DFT results

| Crystal | Symmetry | Theory | Result | observed |
|---|---|---|---|---|
| A-type Gd₂O₃ | - | HSE | computed least direct gap 5.85 eV | Gd2O3 (C2/m): optical gap = 5.1 eV (roughly, at an unstated temperature, by electron energy-loss spectroscopy, on a thinned polycrystal) |
| C₈H₂₂CeCl₃O₃ | P-1 | HSE | computed least direct gap 4.68 eV | - |
| YAlO₃ | R-3c | HSE | computed least direct gap 6.79 eV; computed band gap with spin-orbit coupling 6.75 eV | - |
| RbCr₂F₁₂ | P1 | HSE | computed least direct gap 0.10 eV | - |
| C₂₆H₄₂Si₂ | P-1 | HSE | computed least direct gap 3.30 eV; computed band gap with spin-orbit coupling 3.30 eV | - |
| LiBiBr4 | C2/m | HSE | computed least direct gap 3.17 eV; computed band gap with spin-orbit coupling 2.28 eV; computed least direct gap with spin-orbit coupling 2.43 eV | - |
| Rb₂SrCdP₂ | Pmc2₁ | HSE | computed least direct gap 1.26 eV; computed band gap with spin-orbit coupling 1.24 eV | - |
| C₁₃H₁₃Cl₂NO | P2₁ | HSE | computed least direct gap 4.78 eV; computed band gap with spin-orbit coupling 4.72 eV | - |
| CdP₂O₆ | C2/c | HSE | computed least direct gap 6.14 eV; computed band gap with spin-orbit coupling 6.14 eV | - |
| BaSrMnTe3 | Cmcm | HSE | computed least direct gap 2.30 eV; computed band gap with spin-orbit coupling 1.94 eV | - |
| Y₂BiH₃ | C2/m | HSE | computed least direct gap 0.60 eV; computed band gap with spin-orbit coupling 0.13 eV; computed least direct gap with spin-orbit coupling 0.41 eV | - |
| HfTaVO6 | P42nm | HSE | computed least direct gap 3.03 eV; computed band gap with spin-orbit coupling 3.02 eV | - |